DFT results

- La3HfBi5 [P63/mcm], Pb substituting for Bi (7-fold site), 10% Pb: r2SCAN mean dopant–neighbour distance over the 7 closest atoms 3.314 Å, relative change in mean atomic volume -0.426 %
- demicheleite-(Cl) (bismuth sulfochloride) [Pnma, #62], lead on the bismuth site, 1 in every 8 substituted: HSE06+D3(BJ) computed widest band gap in the vicinity of the Fermi level 2.334 eV, computed occupied-unoccupied gap 0.000 eV; vs measured: undoped BiSCl (Pnma): band gap = 1.89 eV (experimental value quoted from Springer Materials)
- CuV₂F₁₂ (copper vanadium fluoride), 2D sheet: r2SCAN+rVV10 EA 7.0 eV
- intermetallic Ni₅Cu₂ [C2/m, #12]: PBEsol average distance between Ni and its 12 nearest neighbours 2.463 Å
- Y6In5Ga [Cmmm], (010) surface, 15.6 Å film: LDA work function Φ 4.0 eV
- Ag₂MoBr₆ (silver molybdenum bromide) [R3̄, #148], 2D sheet, 2-layer stack: LDA magnetization M 0.2 Bohr magnetons per atom
- Nb₃CN₂ [P2₁, #4]: vdW-DF-cx density of states within about 0.4 eV of the Fermi energy 0.352 states/eV per atom
- In₂Al₃GaP₄As₂ [C2, #5]: LDA (remark: doubtful: it includes the strain energy of another functional's geometry) E_form -0.4 eV/atom
- Y5Ag [P4/mmm], (101) surface, 13.6 Å film: r2SCAN work function Φ 3.0 eV
- Ti4Nb4Rh [I4/mmm]: r2SCAN density of states within about 0.4 eV of the Fermi energy 1.285 states/eV per atom
- intermetallic TiW [I4/mmm, #139]: r2SCAN density of states within about 0.4 eV of the Fermi energy 1.282 states/eV per atom
- magnesium orthovanadate (Mg₃V₂O₈) [R3̄m, #166], (0001) face, 4.6 Å thin film: HSE06 mean nearest-neighbour (NN) spacing 1.732 Å, film thickness t from the outermost nuclear positions 3.602 Å, minimum atomic pair distance r_min 1.633 Å